Q: What does DFT (PBEsol) give for GaIn₂P₃ (Cm)?
A: The ρ_calc is 4.615 g/cc, the mean nearest-neighbor separation is 2.436 angstrom, the lattice constant a is 21.03 angstrom, the cell length b is 4.046 angstrom, the c-axis lattice parameter is 7.029 angstrom and the β (conventional cell) is 109.3 degrees.

Task: estimate the SCAN result for N₂ScY (P4/mmm).
Answer: hole effective mass mh* harmonically averaged over directions 0.364 m_0

Q: What does PET-MAD-S 1.6 (machine-learned potential) give for La₂OSe₂ (P2₁/c) (+1.6% biaxial strain parallel to (001))?
A: The cell volume per atom is 25 A^3/atom.

Q: What does DFT (PBEsol) give for rock-salt KBr (Fm-3m) (remark: without LO-TO splitting)?
A: The highest Γ-point phonon frequency is 113 1/cm.
When KBr (Fm-3m) is measured, the highest zone-centre phonon is 115 cm⁻¹ (film, far-infrared transmission).

Task: estimate the PET-MAD-S 1.6+D3(BJ) (machine-learned potential) result for wurtzite HgTe (P63mc) (+0.75% biaxial strain in the (11-20) plane) (remark: without LO-TO splitting).
Answer: highest Γ-point phonon frequency 141 1/cm
Experiment gives HgTe (zinc blende, F-43m) a highest zone-centre phonon of 116 cm⁻¹ (film, 1.5 K, resonant Raman scattering).

Task: estimate the MEAM (force field) result for CoFeMnNi₅ (Pmm2) ((001) biaxial strain, ε∥ = +1%, ε⊥ = 0).
Answer: ΔE vs. the undeformed cell 2.787 meV per atom and mean biaxial stress (tension positive) 3.868 GPa

Task: estimate the DFT (PBEsol) result for GeHfO₈SnZr (Pm) (uniaxially strained by -0.5% along [001]).
Answer: distance from hafnium to the furthest atom in its first coordination sphere 2.096 angstrom and average transverse strain 0.190 %

Q: What does DFT (LDA) give for α-SnO (P4/nmm) (+2.4% biaxial strain in the (001) plane)?
A: The calculated bandgap is 0.4 eV.
Measurements on unstrained SnO (P4/nmm) find a band gap of 0.7 eV.

Q: What does DFT (LDA) give for Al₅As₃InN₃ (P3m1) (pressurized to 6 GPa)?
A: The density of states within about 0.4 eV of the Fermi energy is 0.236 states/eV per atom.

Q: What does DFT (PBEsol) give for N₈Nb₇Ti (Pmmm)?
A: The lattice constant a is 3.081 angstrom, the cell length b is 6.179 angstrom, the c-axis lattice parameter is 8.701 angstrom, the ρ_calc is 8.123 g/cc and the mean nearest-neighbor separation is 2.158 angstrom.

Q: What does DFT (LDA) give for arsenopyrite iron arsenide sulfide (-4.5% biaxial strain parallel to (100)) (remark: doubtful)?
A: The me* is 2.11 m_0.

Q: What does hybrid DFT (HSE06) give for As₂Ga₃P (P3m1)?
A: The calculated Eg^dir is 1.425 eV.

Task: estimate the PBE+D3(BJ) result for W4Se7Te (P3m1) (-3.6% biaxial strain in the (0001) plane).
Answer: ΔE vs. the undeformed cell 40.20 meV per atom and mean biaxial stress (tension positive) -9.386 GPa

Task: estimate the AM05 result for CaGaLi (P6̄m2).
Answer: density of states within about 0.2 eV of the Fermi energy 0.833 states/eV per atom

Task: estimate the DFT (r2SCAN) result for 4H-ZnS (P63mc).
Answer: lattice constant a 3.808 angstrom, c-axis lattice parameter 12.47 angstrom, ρ_calc 4.133 g/cc and mean nearest-neighbor separation 2.333 angstrom
In experiments on ZnS (P63mc), a = 3.814, c = 12.46 Å (4H). In experiments on ZnS (phase not stated), the density is 4.09 g/cm³ (Irtran 2).

Q: What does AM05 give for CuZn₄ (C2/m) (+3% strain along the [100] axis, no transverse cell relaxation)?
A: The calculated bandgap is 0.0 eV.